Calculated properties

Calculations on NpCuSbO [P4/nmm] with DFT-r2SCAN yield a net moment of 0.84 μB per atom.
With r2SCAN+SOC, we obtain for VTa$_8$ [I4/mmm] a density of states within about 0.2 eV of the Fermi level of 1.394 states/eV per atom.
In the lab, unstrained Mo5Si3 (I4/mcm) shows a volume of 14.17 Å³/atom (diffraction). With DFT-r2SCAN, we obtain for D8m pentamolybdenum trisilicide (+0.75% uniaxial strain along [110]) a volume of 14.3 Å³ per atom.
Experimentally, unstrained SiC (8H, P63mc) has a band gap of 2.86 eV (indirect, exciton gap). Calculations on 8H-silicon carbide (-2.4% biaxial strain in the (11-20) plane, other dimensions held) with DFT-HSE06 yield a calculated band gap of 2.45 eV.
With DFT (LDA), we obtain for WHfTe4 [Cm] (remark: doubtful: it includes the strain energy of another functional's geometry) an energy of formation of -0.27 eV per atom.
With PET-OMat-S (machine-learned potential), we obtain for V$_2$Mn$_3$Al [P4/mmm] a lowest optical phonon at the zone centre (negative if imaginary) of 137.2 cm⁻¹.
With HISS, we obtain for Sc$_2$PdCu$_2$ [I4/mmm] a volume of 16.4 Å³ per atom.
With DFT-r2SCAN, we obtain for CaAu2SiSe4 [I222] a mean electron mass of 0.27 electron masses.